Within r²SCAN, In$_{i}$ diffusion in monoclinic ZrO$_2$ (+3 charge state) (remark: this method missed its lab check) is found to have an E$_m$ in the (-1 0 2) plane of 2.17 eV.
Within r²SCAN, the (100) surface of vysotskite (PdS) (P42/m) (ending in 2 S over 3 Pd, from the bulk band edges) is found to have a VBM depth below vacuum of 5.25 eV.
Within r²SCAN, C on B's site next to Si on B's site in BN (F-43m) is found to have an association energy (C$_{B}^{•}$ + Si$_{B}^{•}$ -> (C$_{B}$–Si$_{B}$)$^{••}$, > 0 is attractive) of -0.81 eV and an association energy (C$_{B}$′ + Si$_{B}^{•}$ -> (C$_{B}$–Si$_{B}$)$^{×}$, > 0 is attractive) of 1.93 eV.
Within r2SCAN with HSE06 band edges, substitutional cobalt on the hafnium site in HfAs$_2$O$_7$ (No. 14) (remark: further charges may be stable) is found to have a zero-phonon energy for electron capture at a centre of charge 0 of 4.05 eV, an E$_{rel}$ (e⁻ capture at q = 0) of 0.74 eV, a mean phonon energy ħω for electron capture at q = 0 of 90 meV, a lower limit of the Huang-Rhys parameter for electron capture at q = 0 of 8.2, a classical barrier for electron capture by multiphonon emission at a center of charge 0 of 3.73 eV and a peak emission energy E$_{em}$ for electron capture at charge 0 (if radiative) of 3.31 eV.
In the lab, ZrS1.5Se0.5 (alloy, P-3m1) shows an ionisation energy of 6.74 eV ((001) face, photoemission threshold). Within HSE, Zr$_2$SeS$_3$(4 0 -1) (No. 12) (outermost layer Se, subsurface S, Zr and S, from the bulk band edges) is found to have a VBM depth below vacuum of 6.50 eV.
Within r²SCAN, oxygen at an interstitial site complexed with substitutional sulfur on the carbon site in 4H-SiC (remark: S_C–O_i(+2) is lower with its parts further apart) is found to have a metastable E(2+/+) - E$_{VBM}$ of 1.71 eV.
Within HSE, oxygen at an interstitial site complexed with a silicon-site vacancy in β-Si$_3$N$_4$ (remark: v_Si–O_i can rearrange into a lower defect) is found to have a μ$_{spin}$(q = +3) of 1 Bohr magnetons and a μ$_{spin}$(q = -3) of 1 Bohr magnetons.
Ga$_2$Au$_2$HfSc(10-12) (No. 187) (outermost layer Ga, subsurface Ga and ScHf) was studied in r²SCAN, where its WF equals 4.08 eV.
Ruddlesden-Popper Fe$_2$Sr$_3$O$_6$(0 0 1) (outermost layer O, subsurface Sr) was studied in r2SCAN+U, where its direction-averaged surface stress (tensile positive) equals 1.3 N/m.
Within r2SCAN with HSE06 band edges, an yttrium interstitial in Mo$_3$Y$_2$O$_{12}$ (No. 113) (in the growth limit that most favours this defect) is found to have an energy of defect formation with the Fermi level at the gap centre of 0.23 eV.
Within r²SCAN, brannerite-type V$_2$MgO$_6$ is found to have a distance to the convex hull of 13 meV atom⁻¹, a cohesive energy (E$_{coh}$) of 5.78 eV per atom and a density of 3.65 g cm⁻³.
Substitutional neodymium on the zirconium site in Zr$_3$HfO$_8$ (No. 121) (Wyckoff site 2b, x = 0, y = 0, z = 0.5, growth conditions minimizing the defect formation energy) was studied in r2SCAN with HSE06 band edges, where its formation energy (charge +1, Fermi level at VBM) equals 1.04 eV and its formation energy (charge -1, Fermi level at VBM) equals 2.99 eV.
In$_4$Cu$_3$Sr$_8$N$_5$(0 1 0) (No. 71) (outermost layer Sr$_4$InN$_2$, subsurface Cu$_3$In$_2$N) was studied in r²SCAN, where its Δz of surface In (positive away from the slab center) equals -0.10 Å, its Δz of surface Sr (positive away from the slab center) equals 0.11 Å and its Δz of surface N (positive away from the slab center) equals -0.05 Å.
Bi$_2$SnBa$_7$O$_2$(1 0 1) (No. 139) (outermost layer BaO, subsurface Ba and, on the other side, outermost layer Ba, subsurface Bi) was studied in r2SCAN+rVV10, where its mean surface energy γ equals 0.68 J m-2 and its half the trace of the mean surface stress tensor (tensile positive) equals 0.4 N/m.
Hydrogen at an interstitial site in Al$_4$GaSb$_5$ (No. 44) (in the growth limit that most favours this defect) was studied in r2SCAN+rVV10 with HSE06 band edges, where its energy of defect formation with the Fermi level at the gap centre equals 1.69 eV.
Within r2SCAN+rVV10 with HSE06 band edges, substitutional dysprosium on the mercury site in α-HgS (in the growth limit that most favours this defect) is found to have an energy of defect formation with the Fermi level at the gap centre of 1.07 eV.
A tellurium-site vacancy in BaTe (No. 194) (in the growth limit that most favours this defect) was studied in r2SCAN+rVV10 with HSE06 band edges (remark: further charges may be stable), where its formation energy (charge +2, Fermi level at VBM) equals -2.13 eV, its formation energy (charge +1, Fermi level at VBM) equals -1.20 eV and its formation energy (charge 0, Fermi level at VBM) equals 0.67 eV.
BaSi$_7$P$_{10}$ (No. 1) was studied in r2SCAN with HSE06 band edges, where its p-type doping limit above the VBM equals 0.08 eV and its n-type Fermi-level limit below the conduction band edge equals -0.66 eV.
CuDyEuS$_3$(0 0 1) (No. 62) (outermost layer half a layer of Eu, subsurface S) was studied in r²SCAN, where its Δz of surface Eu (positive away from the slab center) equals -0.51 Å.
Within r2SCAN+rVV10, Ni$_2$SbTe$_2$(0001) (No. 194) (outermost layer Te, subsurface Ni) is found to have a specific surface energy of 0.25 J m-2.
An oxygen-site vacancy in NbScO$_4$ (No. 30) (4c lattice site at (0.19, 0.21, 0.29) in reduced coordinates) was studied in HSE (remark: further charges may be stable), where its E(2+/+) - E$_{VBM}$ equals 3.47 eV, its E$_{CBM}$ - E(2+/+) equals 1.45 eV, its E(+/0) - E$_{VBM}$ equals 4.19 eV and its E$_{CBM}$ - E(+/0) equals 0.72 eV.
Fe$_3$Tb$_4$B$_6$(1 1 0) (No. 12) (outermost layer half a layer of B, subsurface Tb, Tb, 2 B and Fe) was studied in r²SCAN, where its WF equals 2.52 eV.
A neutral Al vacancy in CaAl2C2 (P-3m1) (Al-rich) was studied in r²SCAN, where its formation enthalpy equals 5.21 eV.
Within r2SCAN+rVV10 with HSE06 band edges, substitutional yttrium on the calcium site in AgLaCaTe$_3$ (No. 11) (in the growth limit that most favours this defect) is found to have an energy of defect formation with the Fermi level at the gap centre of -0.17 eV.